{"compound": "α-tin monoxide", "space_group": "P4/nmm", "system": "relaxed from Cmce form 2", "measured": "formation enthalpy = -66.8 kcal/mol, or -1.45 eV/atom (from crystalline Sn)", "method": "r2SCAN+rVV10", "formation energy from the elements [eV/atom]": -1.5}
{"compound": "TaSiC2", "space_group": "P3m1", "method": "RPBE", "density of states N(E) averaged over approximately EF ± 0.4 eV [states/eV per atom]": 0.301}
{"compound": "Cd5SeTe4", "space_group": "R3m", "method": "DFT-PBEsol", "lattice parameter along the a axis [Å]": 4.538, "cell parameter along the c axis [Å]": 55.49, "calculated density [g/cm³]": 5.798, "nearest-neighbor distance averaged over all atoms [Å]": 2.757, "distance from tellurium to the closest atom in its first coordination shell [Å]": 2.796, "largest Te–ligand distance in the first coordination shell [Å]": 2.817}
{"compound": "Bi3As5", "space_group": "R3m", "system": "at 1 GPa", "method": "DFT-r2SCAN", "remark": "doubtful", "density of states N(E) averaged over approximately EF ± 0.2 eV [states/eV per atom]": 0.059}
{"compound": "fcc iron", "space_group": "Fm-3m", "measured": "volume = 11.58 Å³/atom (diffraction)", "method": "DFT-PBE", "remark": "not the ground state", "cell volume per atom [Å³/atom]": 11}
{"compound": "AlTlMg2", "space_group": "F-43m", "method": "PET-OMat-S (machine-learned potential)", "C11 [GPa]": 28.18, "C12 [GPa]": 42.94, "C44 [GPa]": 14.53}
{"compound": "PtSe", "space_group": "P42/mmc", "method": "PET-OMat-S (machine-learned potential)", "C44 [GPa]": 24.60, "Hill-averaged Poisson ratio": 0.382, "aggregate compressional wave velocity VP [km/s]": 3.683, "aggregate shear-wave velocity VS [km/s]": 1.607, "θD from the mean sound velocity [K]": 192.2}
{"compound": "ZnIn2O4", "space_group": "Pnma", "system": "+2.4% uniaxial strain along [100]", "method": "DFT-PBEsol", "cell volume per atom [Å³/atom]": 13}
{"compound": "Ga4As3Sb", "space_group": "Pmm2", "method": "GFN1-xTB (tight binding)", "θD from the mean sound velocity [K]": 259.3}
{"compound": "Al2BiLaO6", "space_group": "I-42m", "system": "-1% [001] uniaxial strain", "method": "DFT-PBEsol", "computed band gap Eg [eV]": 2.5}
{"compound": "Ga4Se3S", "space_group": "P3m1", "system": "+1% uniaxial strain along [1-100]", "method": "PBE+D3(BJ)", "mh* (harmonic average over directions) [mₑ]": 0.237, "E_strained − E_unstrained [meV/atom]": 0.549, "uniaxial normal stress (compression negative) [GPa]": 0.850}
{"compound": "Hf2Pd", "space_group": "I4/mmm", "measured": "a = 3.251, c = 11.061 Å (X-ray powder diffraction)", "method": "DFT-PBE", "lattice parameter along the a axis [Å]": 3.291, "cell parameter along the c axis [Å]": 10.81, "calculated density [g/cm³]": 13.14, "nearest-neighbor distance averaged over all atoms [Å]": 2.887}
{"compound": "Ni2GeSi", "space_group": "Pmn2_1", "system": "(010) biaxial strain, ε = +2%", "method": "DFT-PBEsol", "cell volume per atom [Å³/atom]": 13}
{"compound": "scandia", "space_group": "Pbcn", "measured": "Sc2O3 (Ia-3): volume = 11.92 Å³/atom (diffraction)", "method": "PET-MAD-S 1.6+D3(BJ) (machine-learned potential)", "cell volume per atom [Å³/atom]": 11}
{"compound": "MgNaHBr2", "space_group": "Pmmm", "method": "PW91", "computed band gap Eg [eV]": 3.7}
{"compound": "SrSi6N8", "space_group": "Imm2", "measured": "band gap = 3.6 eV (powder, diffuse reflectance edge)", "method": "DFT-PBEsol", "computed band gap Eg [eV]": 3.1}
{"compound": "K5ClBr4", "space_group": "I4/mmm", "method": "DFT-PBE", "cell volume per atom [Å³/atom]": 37}
{"compound": "TaBiSn2O6", "space_group": "Amm2", "method": "r2SCAN+rVV10", "cell volume per atom [Å³/atom]": 16}
{"compound": "Cd2Zn6S7Se", "space_group": "P3m1", "system": "+1.6% biaxial strain in the (0001) plane", "method": "DFT-PBEsol", "remark": "doubtful", "average in-plane stress (tensile positive) [GPa]": 2.045}
{"compound": "Ti2HfBa3O9", "space_group": "Cmmm", "method": "DFT-r2SCAN", "cell volume per atom [Å³/atom]": 13}
{"compound": "Cr2Sr2SiO7", "space_group": "P2_1", "method": "DFT-r2SCAN", "maximum local spin moment [Bohr magnetons]": 2.810}
{"compound": "MoV2TiN4", "space_group": "P3m1", "system": "ordered, space group P3m1, 4% unlike pairs", "method": "DFT-PBE", "remark": "doubtful: it includes the strain energy of another functional's geometry", "formation energy from the elements [eV/atom]": -1.0}
{"compound": "barium hydride", "space_group": "Fm-3m", "method": "HSE06@PBE", "computed direct band gap [eV]": 3.094}
{"compound": "rhombohedral bismuth(III) selenide", "measured": "volume = 28.38 Å³/atom (diffraction)", "method": "PBE+D3(BJ)", "cell volume per atom [Å³/atom]": 28}